crystal & space group & system & functional & remark & E_f [eV atom⁻¹] & experiment \\
\hline
Sn2SSe & R-3m & R-3m ordered phase, 12% dissimilar pairs & LAK & doubtful: it includes the strain energy of another functional's geometry & -0.29 & - \\
Ag3Cu3Sn2 & Pmm2 & - & GGA-PBEsol & - & 0.03 & - \\
GaIn3PAs3 & Amm2 & - & SevenNet-l3i5 (machine-learned potential) & - & -0.26 & - \\
TiMo2Si6 & C222 & - & PET-OMat-S (machine-learned potential) & - & -0.50 & - \\
zinc metasilicate (ZnSiO3) & Ibam & - & GGA-PBE & - & -2.25 & ZnSiO3 (phase not stated): formation enthalpy = -1262 kJ/mol, or -2.616 eV/atom \\
MgS2 & R-3m & input structure in space group C2/m & PET-MAD-S 1.6 (machine-learned potential) & - & -1.05 & - \\
La2RuAlO6 & Fm-3m & - & r2SCAN meta-GGA & - & -2.93 & - \\
V3S4Se2 & P-3m1 & - & DFT-LDA & doubtful: it includes the strain energy of another functional's geometry & -0.88 & - \\
copper cobalt tin sulfide (Cu2CoSnS4) & I-42m & - & SevenNet-0 (machine-learned potential) & - & -0.32 & - \\
tetragonal titanium hydride & - & - & revPBE & doubtful: it includes the strain energy of another functional's geometry & -0.39 & formation enthalpy = -144 kJ/mol (the most negative of five values that differ by 15%) \\
Ag2TlSe2 & I4/mmm & - & GGA-PBE & doubtful: it includes the strain energy of another functional's geometry & -0.13 & - \\
MnCo2NiB4 & Pm & - & MACE-MPA-0 (machine-learned potential) & - & -0.34 & - \\
SrBi2SnO6 & R32 & - & GGA-PBE & - & -1.48 & - \\
Ta2V2C3Si & R3m & - & DFT-LDA & - & -0.52 & - \\
RuIrGeSi & P4mm & - & SevenNet-0 (machine-learned potential) & doubtful: it relaxed to a cell whose proportions differ from the given one's by over 8% & -0.43 & - \\
magnesium silicon arsenide (MgSiAs2) & Pna21 & - & PET-MAD-S 1.6 (machine-learned potential) & - & -0.41 & - \\
Si3Fe & Fm-3m & - & AM05 & - & 0.08 & - \\
La2AuAgAl6 & P4mm & - & GGA-PBE & doubtful: it includes the strain energy of another functional's geometry & -0.56 & - \\
Zn2SeTe & P3m1 & - & r2SCAN+rVV10 & - & -0.64 & - \\
Sc4Se3Te3 & - & 2D form & GGA-PBE & - & -1.40 & - \\
InAl3B2N6 & P3m1 & - & GGA-PBEsol & doubtful: it includes the strain energy of another functional's geometry & -0.80 & - \\
SnGe7Si4 & Cm & - & GGA-PBEsol & - & 0.05 & - \\
lead metastannate (PbSnO3) & Amm2 & - & SevenNet-0 (machine-learned potential) & - & -1.42 & - \\
HfZr2N3 & P-3m1 & - & GGA-PBEsol & - & -1.97 & - \\
Sn5Si7 & Cm & - & PET-MAD-S 1.6 (machine-learned potential) & - & 0.14 & - \\
Pt2PdSi & Pmc21 & - & GGA-PBEsol & - & -0.41 & - \\
Bi2TiAlO6 & P4/mmm & - & SevenNet-l3i5 (machine-learned potential) & - & -1.98 & - \\
lithium bismuthate (LiBiO3) & R-3c & - & GGA-PBEsol & doubtful: it includes the strain energy of another functional's geometry & -1.24 & - \\
Rh3Cu3Sn2 & R-3m & - & GGA-PBE & - & -0.07 & - \\
Hg2Cd3S4Se & R3m & - & PET-MAD-S 1.6 (machine-learned potential) & - & -0.58 & - \\
Ba2SrHf3O9 & P-3m1 & - & r2SCAN meta-GGA & doubtful: it includes the strain energy of another functional's geometry & -3.72 & - \\
Nb2Se3Te & P3m1 & - & DFT-LDA & doubtful: it includes the strain energy of another functional's geometry & -0.76 & - \\